First-principles data

compound & symmetry & method & remark & calculated bandgap [eV] & experiment \\
\hline
NaCaTmBr$_6$ & P$\bar{3}$1c, #163 & HSE06 hybrid DFT & 4f levels left out & 5.5 & - \\
SrTiN$_2$ & P4/nmm, #129 & HSE06 hybrid DFT & - & 2.0 & band gap 1.63 eV (polycrystal, optical absorption edge) \\
Ba$_2$Zn$_2$P$_2$O & C2/m, #12 & HSE06 hybrid DFT & - & 1.6 & - \\
RuGe & Pnma, #62 & r2SCAN meta-GGA & - & 0.0 & RuGe (B20 cubic, P213): band gap 0.15 eV (ceramic, electrical resistivity) \\
CaAu$_6$Al$_4$ & P$\bar{6}$m2, #187 & r2SCAN meta-GGA & - & 0.0 & - \\
CsTl & Fddd, #70 & HSE06 hybrid DFT & - & 0.5 & - \\
Zr$_3$Rh & P4/mmm, #123 & r2SCAN meta-GGA & - & 0.0 & Zr3Rh (phase not stated): band gap 0 eV (a metal, no gap) \\
Cr$_4$OF$_{11}$ & C2, #5 & HSE06 hybrid DFT & - & 2.7 & - \\